Computed values

Crystal  Symmetry  System  Theory  Remark  Result  experimental value
Ra₄Re₆O₁₉  I23  -  r2SCAN  -  magnetic moment 0.00 μB per atom  -
Mg₂HgZnSb₄(001) surface  P2₁  -  r2SCAN  -  ionization energy 4.55 eV  -
CsIn(TeO₃)BrCl  P1̄  temperature: 300  Boltzmann equation in r2SCAN  -  mean lattice thermal conductivity in r2SCAN at 300 K 0.50 W/(m K); lattice thermal conductivity in its worst direction at 300 K by the Boltzmann equation in r2SCAN 0.34 W/(m K); ratio of the best direction's lattice thermal conductivity to the worst's at 300 K by the Boltzmann equation in r2SCAN 2.10; mean width of the phonons, as a share of their frequency, at 300 K by the Boltzmann equation in r2SCAN 6.53 %; share of the lattice thermal conductivity that is tunnelling between modes at 300 K by the Boltzmann equation in r2SCAN 34.17 %  -
SnGe3O8  Immm  -  G0W0 with spin-orbit coupling  -  theoretical band gap 3.88 eV  -
PrCr2Si2C  P4/mmm  (113) surface  PBEsol  -  work function 4.10 eV  -
Ga₄GeSe₄  Pa3̄  -  HSEsol  -  theoretical band gap 2.09 eV  -
Cu2ZnSiSe4  I-4  temperature: 300  Boltzmann equation in r2SCAN  -  mean lattice thermal conductivity in r2SCAN at 300 K 5 W/(m K); lattice thermal conductivity in its worst direction at 300 K by the Boltzmann equation in r2SCAN 4.97 W/(m K); ratio of the best direction's lattice thermal conductivity to the worst's at 300 K by the Boltzmann equation in r2SCAN 1.04; mean width of the phonons, as a share of their frequency, at 300 K by the Boltzmann equation in r2SCAN 2.23 %; share of the lattice thermal conductivity that is tunnelling between modes at 300 K by the Boltzmann equation in r2SCAN 2.40 %  -
RbSn₃Sb₃  Pnma  temperature: 900, bands: hse06, doping: 19  Boltzmann transport with scattering in proportion to the density of states (r2SCAN's bands fitted to HSE06's, with spin-orbit coupling)  -  Seebeck coefficient with 10¹⁹ electrons per cm³ at 900 K, with scattering in proportion to the density of states -361 μV/K; Seebeck coefficient with 10¹⁹ holes per cm³ at 900 K, with scattering in proportion to the density of states 372 μV/K  -
MnAl₃Sb₃Se  R3m  -  HSE06  -  theoretical band gap 0.94 eV  -
KBaTiNbO₆  Pm  -  r2SCAN  -  magnetic moment 0.00 μB per atom  -
magnesium thioindate (MgIn₂S₄)  R3̄m  -  HSE06  -  least vertical distance from the electrons' band to the next, near its edge, in HSE06, up to 5 eV 1.09 eV; limited density-of-states mass of the electrons in HSE06 0.75 mₑ  -
zincblende SnGe  -  -  r2SCAN+rVV10  -  volume 28.4 Å³ per atom  -
CsBaCrN₃(010) surface  Cmce  nonmagnetic calculation  r2SCAN  -  ionization energy 2.05 eV  -
Ba₄CoOs₂O₁₂  R3̄m  -  r2SCAN  the magnetic order is undecided  largest atomic moment 2.68 μB; magnetisation 0.00 T; size of the spin polarisation at Fermi level 0.00 %  -
BaSr₃OTe₃(110) surface  P4/nmm  -  r2SCAN  perhaps lowered by a distortion  surface energy 0.33 J/m²  -
Ni₃ZnAl₂  P4/mmm  -  r2SCAN  -  shear modulus 66 GPa; Young's modulus 177 GPa  -
BeGeN2  Pna21  -  HSE06  -  theoretical band gap 5.03 eV  BeGeN2 (Pmc21): band gap 4.9 eV (powder, diffuse reflectance)
SrAg₂SiSe₄  I222  gap: G0W0, wavelength: 248, period: 100, width: 30, height: 150  r2SCAN with the gap of G0W0 from r2SCAN, with independent particles  -  film's refractive index n at 248 nm 3.06; film's extinction coefficient k at 248 nm 1.45  -
KAg₅Si₃O₉  P2₁2₁2₁  temperature: 300  Boltzmann equation in r2SCAN  -  mean width of the phonons, as a share of their frequency, in r2SCAN at 300 K 11.2 %  -
AcTaO4  Pbca  -  r2SCAN  -  volume 14.5 Å³ per atom  -
La₃Th₄N₇  R3  -  r2SCAN  -  magnetic moment 0.00 μB per atom  -
InNbO3  R3m  -  r2SCANh  -  volume 14.9 Å³ per atom  -
GaHf₅N₈  F4̄3m  -  PBEsol  -  density 10.02 g/cm³; energy above competing phases 177 meV/atom; states at Fermi level 0.65 per eV per atom  -
gallium sesquioxide (Ga₂O₃)  Immm  -  r2SCAN+U  -  density 6.09 g/cm³  Ga2O3 (α, R-3c): density 6.46 g/cm³
Li₃InBi₂(213) surface  I4̄2d  -  r2SCAN+rVV10  -  surface energy 0.52 J/m²  -
Lu₂Cu₃FeO₆  C2/m  -  r2SCAN+U  -  bulk modulus 140 GPa  -
Li2LaGaS4  I-42m  -  HSE06  -  theoretical band gap 3.14 eV  -
La₂BiFe₃O₉  P3c1  -  r2SCAN+U  -  density 7.22 g/cm³; energy above competing phases 18 meV/atom  -
iron(III) oxyfluoride (FeOF)  Pnma  -  r2SCAN+U  -  magnetic moment 0.00 μB per atom  -
BeWO4  I41/amd  -  r2SCAN  -  electronic permittivity by r2SCAN 6.21  -
layered LiTiO₂  -  -  r2SCAN  -  least plasma energy over polarisations 0.08 eV; ratio of the second-greatest to the greatest of the three principal plasma energies 1; share of sunlight that a flat surface absorbs 62 %; transmittance of daylight through a film 10 nm thick 97 %; plasmonic quality −ε1/ε2 at 633 nm 0.00; reflectance at 633 nm 35 %  -
LiHf2Ta3P6  P63/mcm  (11-24) surface  r2SCAN  -  surface energy 1.36 J/m²  -